- hexagonal lithium antimonide in P63/mmc: DFT (PBE) ΔEf -0.64 eV per atom
- Sr4SeO3 in Pm-3m: DFT (PBE) ΔEf -2.25 eV per atom
- ZrCoAs in F-43m: DFT (PBEsol) ΔEf -0.94 eV per atom
- Al2Ge in I4/mcm: SCAN (remark: doubtful: it includes the strain energy of another functional's geometry) ΔEf 0.11 eV per atom
- AgZn2 in I4/mcm: r2SCAN meta-GGA ΔEf 0.16 eV per atom
- TiTaC2 in P4/mmm: DFT-LDA (remark: doubtful: it includes the strain energy of another functional's geometry) ΔEf -0.91 eV per atom
- LiZnGe in P63mc: PBE+D3(BJ) ΔEf -0.22 eV per atom
- Heusler ScAu2Al: PET-OMAD-S (machine-learned potential) ΔEf -0.73 eV per atom
- CsAu3S2 in P-3m1: WC (remark: doubtful: it includes the strain energy of another functional's geometry) ΔEf -0.43 eV per atom
- Sc3PbSe4 in Pm-3m: DFT (PBEsol) ΔEf -1.22 eV per atom
- ordered Ga0.5Al0.5P0.75As0.25 in P3m1: DFT-LDA ΔEf -0.48 eV per atom
- Pt2Al3 in P-3m1: DFT (PBEsol) ΔEf -1.00 eV per atom; vs experiment: formation enthalpy -475 kJ/mol (quoted from the de Boer and Pretorius compilations)
- NbAlC2 in P3m1: DFT (PBEsol) (remark: doubtful: the cell's symmetry or starting geometry may have kept it from a lower structure) ΔEf 0.05 eV per atom
- Ti2AgAl in I4/mmm: DFT-LDA (remark: doubtful: it includes the strain energy of another functional's geometry) ΔEf -0.23 eV per atom
- KAuTe in P63/mmc: PET-OMAD-S (machine-learned potential) ΔEf -0.60 eV per atom
- TiSiC2 in P-4m2: SCAN (remark: doubtful: it includes the strain energy of another functional's geometry) ΔEf -0.15 eV per atom